Computed values

Crystal; Symmetry; Case; experiment; Method; Remark; Result
FeNi6Cu; P4/mmm; -; -; PBEsol+DMFT; -; "maximum long-time d-shell magnetic moment in the paramagnetic phase 2.421 Bohr magnetons; maximum instantaneous local moment of a d shell 2.684 Bohr magnetons"
MgCoPb; P4/nmm; -; -; DFT-PBEsol; -; B0 71 GPa
infinite-layer SrCuO2; P4/mmm; (100) plane strained biaxially by -3.6%; -; vdW-DF; -; "density of states within about 0.2 eV of the Fermi energy 0.223 states/eV per atom; average Fermi velocity 5.659 10⁵ m/s; E_strained − E_unstrained 23.27 meV per atom; mean in-plane stress σ∥ (positive = tensile) -7.742 GPa"
RbIrS2; P-3m1; -; -; DFT-r2SCAN; -; volume 21 A^3/atom
Fe3ZnCd2; P4/mmm; -; -; DFT-r2SCAN; -; volume 15 A^3/atom
Co2NiSi2; R3m; -; -; DFT-HSE06; -; volume 10 A^3/atom
CO2 (carbon dioxide); P4_2/mnm; -; CO2 (alpha-CO2 (cubic), Pa-3): highest zone-centre phonon = 2344 cm⁻¹ (film, 65 K, infrared transmission spectroscopy); optB88-vdW; without LO-TO splitting; top zone-centre optical mode 2263 1/cm
NaAgMnTe2; Cm; at 1 GPa; -; DFT-r2SCAN; -; magnetic moment per atom 0.0 Bohr magnetons per atom
YMnOTe2; C2/m; -; -; DFT-PBEsol; -; magnetic moment per atom 0.8 Bohr magnetons per atom
YZnAl; P6_3/mmc; (0001) plane strained biaxially by -2.4%; -; SG4; -; "E_strained − E_unstrained 11.30 meV per atom; mean in-plane stress σ∥ (positive = tensile) -4.136 GPa"
Ta2Co7; C2/m; in the Hf2Co7 lattice; -; DFT-r2SCAN; -; magnetic moment per atom 1.1 Bohr magnetons per atom
Pb3MoO6; C2/m; -3% biaxial strain in the (001) plane, other dimensions held; -; PET-MAD-S 1.6 (machine-learned potential); -; "E_strained − E_unstrained 18.37 meV per atom; mean in-plane stress σ∥ (positive = tensile) -6.763 GPa"
Cd3Zn5S6Se2; P3m1; -; -; Stillinger-Weber (force field); -; B0 78 GPa
CaHgPH; R-3m; -; -; AM05; -; theoretical band-gap energy 0.7 eV
BaIrGeO6; P312; -; -; MACE-MPA-0 (machine-learned potential); -; softest optical mode frequency at q = 0 (negative if unstable) 76.39 1/cm
Ag3CuY4Te8; P-4; -; -; DFT-r2SCAN; -; electron effective mass m* 1.05 mₑ
Cu2HgTiS4; I-42m; -; -; DFT (LDA); doubtful: the gap is so narrow that the bands may be inverted; direction-averaged hole mass mh (harmonic mean) 2.115 mₑ
KBa2O6I; R-3; under uniaxial strain of -0.8% in the [11-20] direction; -; vdW-DF-cx; -; electron effective mass m* 0.58 mₑ
Ca3SeO6; R-3; -; -; SevenNet-l3i5 (machine-learned potential); -; heat of formation -2.1 eV atom⁻¹
Ta2WAl; P4/mmm; -; -; DFT (LDA); -; volume 16 A^3/atom
Co2CuIn2; I4/mmm; -; -; PET-OMat-S (machine-learned potential); -; volume 15 A^3/atom
H3Se2; P1; -; -; B3LYP; -; theoretical minimum direct energy gap 4.411 eV
TaRh; P4/nmm; -; TaRh (phase not stated): band gap = 0 eV (a metal, no gap); HSEsol; -; theoretical band-gap energy 0.0 eV
ZnHfO3; R3c; -; -; DFT-HSE06; without LO-TO splitting; top zone-centre optical mode 776 1/cm